Simulation summary

Compound	Space group	System	measured	Functional	Enthalpy of formation [eV per atom]
SrPt₃Se₄ (strontium platinum selenide)	Pm-3n	-	-	r2SCAN+rVV10	-0.8
ZrTa₂Zn intermetallic	P4mm	-	-	r2SCAN	-0.2
Ti₂VSiP₅	P3m1	-	-	r2SCAN+rVV10	-0.7
W4B	Imm2	-	-	r2SCAN	-0.1
LaRhAl₄Si₂ (lanthanum rhodium aluminum silicide)	R-3m	-	-	r2SCAN	-0.6
Cu₂Ga₅O₂N	R3m	-	-	r2SCAN	-0.7
Ti₃Nb₂Sb (titanium niobium antimonide)	P-3m1	-	-	r2SCAN	-0.1
YNbCo intermetallic	R-3m	-	-	r2SCAN	0.2
titanium(IV) oxide	Pn-3m	-	TiO2 (rutile, P42/mnm): formation enthalpy = -218 kcal/mol (298 K)	r2SCAN	-3.1
SrCrCoPdP₃	Cmcm	-	-	r2SCAN	-0.6
MgB12H9	C2/m	-	-	r2SCAN	-0.3
Al₂HfS₅ (aluminum hafnium sulfide)	P-1	-	-	r2SCAN+rVV10	-1.4
TiTaO4	I41md	-	-	r2SCAN+U	-3.2
GaVO₃ (gallium vanadium oxide)	Pna2₁	-	-	r2SCAN+U	-2.3
Be₇BP₃	R3m	-	-	r2SCAN	-0.2
InGeSi	P-3m1	-	-	r2SCAN	0.0
KNa₂AcBi₂Se₆	C2/m	-	-	r2SCAN+rVV10	-1.3
Cu₂RuO₅ (copper ruthenium oxide)	P2₁/c	-	-	r2SCAN	-0.8
magnesium polonide	F-43m	-	-	r2SCAN	-0.8
AlHfF₇ (aluminum hafnium fluoride)	P2₁/c	-	-	r2SCAN+rVV10	-4.0
ZrMnFe intermetallic	P3m1	-	-	r2SCAN	-0.1
potassium monoferrite	P31c	-	KFeO2 (Pbca): formation enthalpy = -691 kJ/mol, or -1.79 eV/atom (298 K, thermochemical tables)	r2SCAN	-1.8
CuBiSb₂ (copper bismuth antimonide)	P-3m1	-	-	r2SCAN+rVV10	0.1
BaZrNbSe₅ (barium zirconium niobium selenide)	P-1	-	-	r2SCAN	-1.6
BiSnCl5	P21	-	-	r2SCAN+rVV10	-1.2
Sb₂S	R-3m	-	-	r2SCAN+rVV10	0.3
K₃Ni₃GeTa₃O₁₇	P3m1	-	-	r2SCAN	-2.1
Sn₁₆Ge (tin germanide)	Fd-3m	without spin polarization	-	r2SCAN	0.0
Ti₃VFe₄Co₄Si₄	Fm-3m	-	-	r2SCAN	-0.5
Sr₄Ti₃VN₈ (strontium titanium vanadium nitride)	P4mm	-	-	r2SCAN	-1.5
YMnCo₂B₂ (yttrium manganese cobalt boride)	P6/mmm	-	-	r2SCAN	-0.3
CoPd₂ZrO₆ (cobalt palladium zirconium oxide)	P1	-	-	r2SCAN+U	-1.7